Computed values

cubic Al4SbBi3 (P-43m)
functional: HSE06
volume per atom: 31.3 A^3/atom

cubic Cu3Li (Pm-3m)
functional: PBEsol
volume per atom: 11.4 A^3/atom

orthorhombic Zn6STe5 (C222)
functional: Stillinger-Weber (force field)
volume per atom: 26.8 A^3/atom

rhombohedral AlV3Nb2 (R-3m)
functional: BEEF-vdW
volume per atom: 15.4 A^3/atom

orthorhombic WAlN3 (Ama2)
functional: r2SCAN
volume per atom: 13.4 A^3/atom

cubic NbInO4 (F-43m)
functional: HSE06
volume per atom: 29.1 A^3/atom
experimental value: NbInO4 (P2/c): volume 11.96 Å³/atom (diffraction)

CdPdAu6 (I4/mmm), at 6 GPa
functional: PET-OMat-S (machine-learned potential)
volume per atom: 17.1 A^3/atom

monoclinic ThCaBr6 (C2/m)
functional: r2SCAN+D4
volume per atom: 36.0 A^3/atom